Computed values

r2SCAN+rVV10 predicts that V3F7 [C2/c] has a density of 3.97 g/cm³, an energy above competing phases of -5 meV/atom and a cohesive energy of 5.26 eV/atom. the learned potential PET-OMat, at its own relaxed structure and not DFT's gives ErPd2Bi [Fm-3m] a volume, as a learned potential alone relaxes it of 20.74 Å³ per atom, a formation energy, as a learned potential alone relaxes it of -0.699 eV per atom and an energy above rivals, as a learned potential alone relaxes it of 102 meV per atom. In the lab, SnS (Pnma) shows a volume of 24.54 Å³/atom (diffraction). DFT (PBE) gives SnS [Immm] a volume of 25.4 Å³ per atom. In experiments on Rb2PtS2 (Immm), the volume is 26.33 Å³/atom (diffraction). r2SCAN meta-GGA predicts that Rb2PtS2 [Immm] has a volume of 26.4 Å³ per atom.